Calculated properties

- Cs2In2(Te4O10)(TeO3)2 (space group P-1): DFT (PBE) formation energy -1.25 eV atom⁻¹
- tetragonal AgGaS2: rVV10 lattice constant a 5.816 angstrom, length of lattice vector c 10.570 angstrom [observed: a = 5.755 Å]
- LiMgVO4 (space group No. 63): r2SCAN+rVV10 binding energy per atom relative to free atoms 5.59 eV atom⁻¹
- TlBiTe2 (space group No. 166), on the r2SCAN+rVV10 structure: r2SCAN0 computed bandgap energy 1.33 eV
- NaNO2 (space group No. 44): revTPSS lattice constant a 3.637 angstrom, b-axis lattice constant 5.451 angstrom, length of lattice vector c 5.584 angstrom [observed: a = 3.502, b = 5.379, c = 5.521 Å (30 K, diffraction, on the paper's own axes)]
- Ti2CS (space group P63/mmc): HSE06+D3 C33 436 GPa, C44 208 GPa, C66 139 GPa
- Cd2SiO4 (space group No. 70): hybrid DFT (HSE06) formation energy -1.91 eV atom⁻¹
- Re2C (space group P63/mmc): PBE+D3 K0 421 GPa [observed: bulk modulus = 405 GPa (powder XRD under compression)]